DFT results

Sn2Si6C5Ge3 [P3m1], +4.5% shear strain between [1-100] and [0001] by DFT (LDA) -> density of states within about 0.4 eV of the Fermi level 0.171 states/eV per atom
Hf2Ti3VN6 [Cm] by DFT-PBEsol -> density of states within about 0.4 eV of the Fermi level 0.405 states/eV per atom
TiV3O8 [P2/m], -2.25% biaxial strain in the (001) plane by SCAN -> density of states within about 0.4 eV of the Fermi level 0.359 states/eV per atom, spin polarisation near the Fermi level 98.68 %, largest spin moment on one atom 1.231 μB
Ti3Rh5 [Pbam], +1.12% shear strain between [100] and [001] by DFT (LDA) -> density of states within about 0.4 eV of the Fermi level 0.523 states/eV per atom
HfTiZr2Se8 [C222] by r2SCAN+rVV10 -> density of states within about 0.4 eV of the Fermi level 0.151 states/eV per atom
Cu4O3 [I4_1/amd], +2.4% biaxial strain in the (001) plane by DFT (LDA) -> density of states within about 0.4 eV of the Fermi level 0.470 states/eV per atom, spin polarisation near the Fermi level 2.33 %, largest spin moment on one atom 0.146 μB, energy relative to the unstrained cell 3.583 meV/atom, mean in-plane stress, positive in tension 2.758 GPa; vs experimental value: unstrained Cu4O3 (I41/amd): ordered moment = 0.46 μB (single crystal, for Cu, single-crystal neutron diffraction)
V4InC3 [P63/mmc], +4.5% biaxial strain in the (0001) plane by TPSS -> density of states within about 0.4 eV of the Fermi level 0.701 states/eV per atom
HgTe5 [Pmna] by optB88-vdW (remark: doubtful) -> density of states within about 0.4 eV of the Fermi level 0.475 states/eV per atom
Ti4PdNi3Si4 [Pm] by DFT-r2SCAN -> density of states within about 0.4 eV of the Fermi level 0.461 states/eV per atom
Nb3VO8 [Cmmm] by DFT (LDA) (remark: not the ground state) -> density of states within about 0.4 eV of the Fermi level 0.551 states/eV per atom, spin polarisation near the Fermi level 25.27 %, largest spin moment on one atom 1.887 μB
HfTa2C3 [Cmcm] by DFT (LDA) (remark: doubtful) -> density of states within about 0.4 eV of the Fermi level 0.279 states/eV per atom
Ni3CdGe4O8 [Pm] by optB88-vdW (remark: not the ground state) -> density of states within about 0.4 eV of the Fermi level 0.344 states/eV per atom, spin polarisation near the Fermi level -64.28 %, largest spin moment on one atom 1.574 μB
CoNi2Al3 [P2_1/m] by DFT (LDA) -> density of states within about 0.4 eV of the Fermi level 0.533 states/eV per atom
Nb4C3Hf [P63/mmc], +1.5% biaxial strain in the (0001) plane by RPBE -> density of states within about 0.4 eV of the Fermi level 0.583 states/eV per atom
Ta3Nb4N7 [C2/m], at 6 GPa by DFT-PBE -> density of states within about 0.4 eV of the Fermi level 0.379 states/eV per atom
Nb2TiWO8 [Cm] by DFT-r2SCAN -> density of states within about 0.4 eV of the Fermi level 0.330 states/eV per atom